DFT results

## B2 TiZn (Pm-3m)
LDA results
isotropic shear modulus μ (Hill approximation): 54.79 GPa
aggregate Young's modulus Y (VRH): 145.4 GPa
elastic stiffness c11: 163.0 GPa
elastic stiffness c12: 128.8 GPa
elastic stiffness c44: 113.2 GPa
Poisson's ratio from the Hill-averaged bulk and shear moduli: 0.327

## W2GeSi3 (Cm), -3.6% biaxial strain in the (001) plane
MACE-MPA-0 (machine-learned potential) results
volume per atom: 13 Å^3/atom

## LiAuSn (P63/mmc)
MACE-MPA-0 (machine-learned potential) results
volume per atom: 20 Å^3/atom
experimental value: volume = 19.01 Å³/atom (diffraction)

## ordered Mg0.5Cd0.5Te (P-4m2, #115)
r2SCAN+rVV10 results
volume per atom: 34 Å^3/atom